Calculated properties

Calculations on Sc$_2$CuN (P4/nmm) (spin-orbit: if heavy) with r²SCAN yield a r2SCAN resistivity of a square wire of width 8 nm at 300 K, including any spin-orbit correction of 24.8 uOhm cm.

With GGA-PBEsol, we obtain for the (10-10) surface of MoTe3O9 (P31c) an ionisation energy of 6.77 eV.

With GGA-PBEsol, we obtain for Sc$_3$Pd$_2$AuSiSb$_2$ (Imm2) a formation enthalpy of -0.94 eV atom⁻¹.

With r²SCAN+rVV10, we obtain for Zr$_3$Al$_3$C$_5$ (P6$_3$/mmc) a bulk elastic modulus of 208 GPa. In the lab, it shows a bulk modulus of 202 GPa (ceramic).

Calculations on Nb2MoPb5Te2 (P4/mmm) with r²SCAN+rVV10 yield a formation enthalpy of -0.12 eV atom⁻¹.

With r²SCAN+rVV10 with the gap of HSE06, with independent particles, we obtain for CsGa$_2$Al$_2$Sb$_3$Te$_2$ (P$\bar{4}$m2) a highest principal refractive index n$_{max}$ (λ → ∞) of 3.01 and a single-oscillator energy E$_0$ of 3.8 eV.

Calculations on RbErMgBr$_6$ (P312) with r²SCAN+rVV10 yield a formation enthalpy of -1.96 eV atom⁻¹.

Calculations on the (101) surface of TiSnF6 (P1) with r²SCAN yield a surface energy γ of 0.20 J/m^2.

With r²SCAN+rVV10, we obtain for VC (P63/mmc) a mean atomic volume of 8.9 Å³ per atom. As measured, VC (Fm-3m) has a volume of 9.14 Å³/atom (diffraction).

Calculations on Li2Mg4InGa3Al2Te10 (P2) (gap: HSE06, wavelength: 589, thickness: 500) with r²SCAN+rVV10 with independent particles and HSE06's gap, where absorption reaches 1 per μm (remark: 0.53 eV above the gap) yield a threshold energy hν for an absorption coefficient of 1 per micron of 1.25 eV.

With r²SCAN, we obtain for Sr$_2$Mn$_2$OSe$_2$F$_2$(105) surface (I4/mmm) a surface energy γ of 0.64 J/m^2.

With r²SCAN, we obtain for Li$_2$Ca$_3$NiO$_6$ (C2/m) a modulus of rigidity (G) of 59 GPa and a Young's modulus of 149 GPa.

Calculations on SrCaF (P4/nmm) with r²SCAN yield a maximum local moment m$_{max}$ of 0.06 Bohr magnetons, a saturation magnetisation μ_0M_s of 0.00 T and an absolute value of the spin polarization at E$_F$ of 0.00 %.

With r²SCAN+U, at 0 K, by one route, we obtain for BiFeO$_3$ (Pna2$_1$) a spontaneous polarization of 141.4 μC cm⁻². As measured, BiFeO3 (phase not stated) has a spontaneous polarisation of 100 μC/cm² (remanent, approximate).

Calculations on CaGa2O4 (P21/c) with HSE yield an electron density-of-states effective mass (HSE06) of 0.38 m0, a HSE06 Fermi surface complexity factor for electrons of 1, a minimum eigenvalue of the electron effective mass tensor at the HSE06 level of 0.37 m0, a m$_e$* (HSE06, heaviest direction) of 0.41 m0, a HSE06 minimum direct CB1–CB2 splitting near the CBM of 1.7 eV and an assured n-type complexity factor calculated with the HSE06 hybrid functional of 1.

With r²SCAN+rVV10, we obtain for Y$_3$Te$_4$ (Pm$\bar{3}$m) a crystallographic density D$_x$ of 5.68 g/cm^3, a signed distance to the hull of all other phases (positive above) of 105 meV/atom, a cohesion energy of 4.87 eV atom⁻¹ and a D(E$_F$) of 0.23 per eV per atom.